Computed values

compound, symmetry, case, method, volume per atom [A^3/atom], experimental value
stannite Cu2GeHgS4, "I-42m, No. 121", -1% biaxial strain in the (110) plane, GAM, 21.1, unstrained Cu2GeHgS4 (I-42m): volume = 19.84 Å³/atom (diffraction)